Simulation summary

Calculations on the TiIrSi<sub>2</sub>(100) surface (Pmn2<sub>1</sub>) (3.9 Å film) with r2SCAN (remark: doubtful: it includes the strain energy of another functional's geometry) yield an E<sub>surf</sub> of 1.57 J/m2.

Calculations on a 2D slab of brucite MgH<sub>2</sub>O<sub>2</sub> (P-3m1) (1 layer) with HSE06@PBE yield a calculated E<sub>gap</sub> of 4.98 eV.

Calculations on a neutral In monovacancy in InGaN<sub>2</sub> (P-4m2) (32-atom cell) with PBE yield a calculated E<sub>LUMO</sub> − E<sub>HOMO</sub> of 0.154 eV.

With r2SCAN+D3(BJ), we obtain for a substitutional Nb impurity at the Hf site in HfTiZr<sub>2</sub>O<sub>8</sub> (I-42m) (1 in 5) (remark: doubtful: it includes the strain energy of another functional's geometry) a ΔE<sub>sub</sub> of 3.46 eV.

With vdW-DF-cx, we obtain for a neutral Ge monovacancy (site 5 of 6) in SnGe<sub>3</sub> (P3m1) (32-atom cell, Ge-rich) (remark: doubtful: it includes the strain energy of another functional's geometry) a defect formation energy of 1.35 eV.

With rev-vdW-DF2, we obtain for Hf<sub>2</sub>W<sub>2</sub>N<sub>5</sub> (C2/m) (remark: doubtful: it includes the strain energy of another functional's geometry) a ΔE<sub>f</sub> of -1.29 eV atom⁻¹.

Calculations on the B1 InN(001) surface (11.6 Å film) with SevenNet-l3i5 (machine-learned potential) yield an E<sub>surf</sub> of 0.63 J/m2.

With HSE06@PBE, we obtain for the Ga<sub>5</sub>P<sub>2</sub>As<sub>3</sub>(010) surface (Cm) (5.9 Å film) a CBM depth below vacuum of 4.67 eV.

Calculations on a neutral Rh self-interstitial in face-centered cubic Rh (27-atom cell) with PBEsol yield an average DOS within approximately ±0.4 eV of the Fermi level of 1.281 states/eV per atom.

With MACE-MPA-0 (machine-learned potential), we obtain for the Sc<sub>5</sub>N<sub>4</sub>P(001) surface (I4/m) (7.1 Å film) an E<sub>surf</sub> of 1.02 J/m2.

Calculations on Al4P2AsSb (Cm) with PBE yield a frequency of the lowest Γ-point optical mode (negative values denote imaginary frequencies) of 66.61 cm^-1.

Calculations on the Si<sub>2</sub>CGe(11-20) surface (P3m1) (3.5 Å film) with PBE yield a CBM depth below vacuum of 4.45 eV.

With PBE, we obtain for P substituting for S in CaS (F-43m) (1 in 16) a calculated widest band gap in the vicinity of the Fermi level of 2.582 eV and a calculated E<sub>LUMO</sub> − E<sub>HOMO</sub> of 0.000 eV. When undoped CaS (Fm-3m) is measured, the band gap is 4.5 eV.

With r2SCAN, we obtain for Cd<sub>4</sub>SeTe<sub>3</sub> (Cm) a unit-cell parameter a of 16.89 Å, a cell parameter along the b axis of 4.566 Å, a c lattice constant of 7.888 Å, a density of 5.625 g/cm^3, an average nearest-neighbor distance of 2.753 Å and an interaxial angle β in the conventional cell of 117.8 degrees.

Calculations on Ca3SnTe4 (Pm-3m) with PBEsol yield a B<sub>0</sub> of 41 GPa.

Calculations on the V<sub>4</sub>GaS<sub>8</sub>(001) surface (F-43m) (4.8 Å film) with r2SCAN (remark: doubtful: it includes the strain energy of another functional's geometry) yield an E<sub>surf</sub> of 0.39 J/m2.

Calculations on a substitutional Ru impurity at the Ga site (site 1 of 4) in InGa<sub>2</sub>AlAs<sub>4</sub> (R3m) (1 in 12) with PET-OMat-S+D3(BJ) (machine-learned potential) yield a ΔE<sub>sub</sub> of 2.20 eV.

With PBEsol, we obtain for the rhombohedral LaAlO<sub>3</sub>(11-20) surface (R-3c) (10.7 Å film) an average nearest-neighbor distance of 1.968 Å, a film thickness (nucleus to nucleus) of 10.02 Å and a closest atom–atom distance of 1.813 Å.

With PBEsol+D3, we obtain for a substitutional Br impurity at the Se site (next to 6 Sb) in BiSb<sub>3</sub>Se<sub>3</sub>Te<sub>3</sub> (Cm) (1 in 9) (remark: doubtful: it includes the strain energy of another functional's geometry) a ΔE<sub>sub</sub> of -0.15 eV.

With r2SCAN, we obtain for a substitutional Bi impurity at the Ge site in GeSiC<sub>2</sub> (P-6m2) (1 in 9) a net μ<sub>spin</sub> per cell of 1 μB and a maximum atom-resolved spin moment of 0.106 μB.

With LDA, we obtain for the Sc<sub>5</sub>InN<sub>6</sub>(100) surface (C2/m) (6.8 Å film) a calculated direct band gap of 0.672 eV.

Calculations on the hexagonal ZnTe(10-10) surface (P6<sub>3</sub>mc) (11.1 Å film) with PBE yield an ionisation energy of 5.11 eV. In the lab, ZnTe (cubic) shows an ionisation energy of 5.76 eV (298 K, photoelectric threshold).

With PET-OMat-S (machine-learned potential), we obtain for Fe4Pt3Pd (Cmmm) a ΔE<sub>f</sub> of -0.20 eV atom⁻¹.

With PBEsol, we obtain for TaNbC<sub>2</sub> (P-6m2) a unit-cell parameter a of 3.683 Å and a c lattice constant of 4.390 Å.

With PBE, we obtain for B2 RuAl (Pm-3m) an average DOS within approximately ±0.2 eV of the Fermi level of 0.814 states/eV per atom and a mean Fermi velocity ⟨v<sub>F</sub>⟩ of 5.438 10⁵ m/s.

With LDA, we obtain for the (110) surface of zinc-blende GaP (F-43m) (5.8 Å film) an ionisation energy of 5.61 eV. Experiment gives the (110) surface of GaP (F-43m) an ionisation energy of 6.01 eV ((110) face).

Calculations on the Ti<sub>2</sub>CN(100) surface (Pmmn) (6.0 Å film) with optB88-vdW (remark: doubtful: it includes the strain energy of another functional's geometry) yield an E<sub>surf</sub> of 3.49 J/m2.

Calculations on the Al<sub>2</sub>Ga<sub>3</sub>P<sub>5</sub>(100) surface (I-4m2) (5.8 Å film) with LDA (remark: doubtful: it includes the strain energy of another functional's geometry) yield an E<sub>surf</sub> of 1.09 J/m2.

Calculations on the (010) surface of NaCdSb (Pnma) (11.8 Å film) with LDA (remark: doubtful: it includes the strain energy of another functional's geometry) yield an E<sub>surf</sub> of 0.49 J/m2.

Calculations on the (001) surface of WGeSi (Cmcm) (7.0 Å film) with PET-OMat-S (machine-learned potential) yield an E<sub>surf</sub> of 1.70 J/m2.

With optB88-vdW, we obtain for a substitutional Ca impurity at the Y site in LaYO<sub>3</sub> (P3m1) (16.7% Ca) (remark: doubtful) a net μ<sub>spin</sub> per cell of 0.000 μB and a maximum atom-resolved spin moment of 0.000 μB.

With MACE-MPA-0 (machine-learned potential), we obtain for a substitutional P impurity at the Se site (next to 4 Zn) in Cd<sub>2</sub>Zn<sub>3</sub>Se<sub>3</sub>Te<sub>2</sub> (Cm) (1 in 9) a ΔE<sub>sub</sub> of 1.18 eV.